Computed values

silver aluminum telluride (AgAlTe2) [P-4m2]; SG4; effective mass of electrons: 0.10 m_e
Hg2SSe2TeZn2 [Pmm2]; Stillinger-Weber (force field); shear modulus (VRH average): 24.59 GPa; modulus of elasticity (Hill average): 65.38 GPa; Γ-point frequency of the computational cell's topmost phonon branch: 411.9 cm-1; formation energy referenced to the Pmm2 phases of Hg4SSe2Te and Zn4SSe2Te: 16.35 meV atom⁻¹; Hill-averaged Poisson ratio: 0.330; vL (polycrystal): 3.769 km/s
CuP2Zr [P4/nmm]; DFT-PBEsol; 300 K lattice-scattering resistivity in the basal plane: 19.08 μΩ·cm; ρc (phonon-limited, 300 K): 67.23 μΩ·cm; dimensionless electron–phonon coupling λel-ph: 0.507; electronic mean free path at T = 300 K: 5.857 nm
Li2HfBr6 [P-31m]; r2SCAN+D3(BJ); formation energy per atom: -1.88 eV atom⁻¹
cobalt aluminide (CoAl) [P2_13]; HISS; theoretical minimum direct energy gap: 0.743 eV
CsNa2InCl6 [R3]; PET-OMat-S (machine-learned potential); B0: 14 GPa
tetragonal platinum(II) sulfide, +0.75% shear strain between [001] and [100]; PET-OMat-S (machine-learned potential); elastic strain energy: 0.129 meV atom⁻¹; τ_shear: 0.262 GPa
manganese disulfide (MnS2) [Pa-3]; r2SCAN+rVV10; total magnetic moment per atom: 0.33 Bohr magnetons per atom
BaOTeZn [P3m1]; r2SCAN+rVV10; hole eff. mass (directional harmonic avg.): 0.312 m_e
NNi6Zn2 [P4/mmm]; SG4; volume: 10.6 Å³/atom
W2N [P63/mmc], +3% biaxial strain in the (10-10) plane; PET-MAD-S 1.6 (machine-learned potential); lowest zone-center optical phonon frequency (negative if imaginary): 75.94 cm-1
TaNb [Cmme]; DFT (r2SCAN); volume: 18.0 Å³/atom
Bi4GeTe7 [P-3m1]; r2SCAN+rVV10 (remark: without LO-TO splitting); highest-frequency Γ mode without LO–TO splitting: 152 cm-1
Cd3GaIn2P3Se3 [Cm]; HISS; effective mass of electrons: 0.11 m_e
AsK2Li4Sb [Pmm2]; PET-MAD-S 1.6 (machine-learned potential) (remark: without LO-TO splitting); highest-frequency Γ mode without LO–TO splitting: 430 cm-1
α-beryllium sulfate, at 3 GPa; PET-MAD-S 1.6 (machine-learned potential); volume: 10.7 Å³/atom; vs experiment: BeSO4 (I-4) at ambient pressure: volume = 11.59 Å³/atom (diffraction)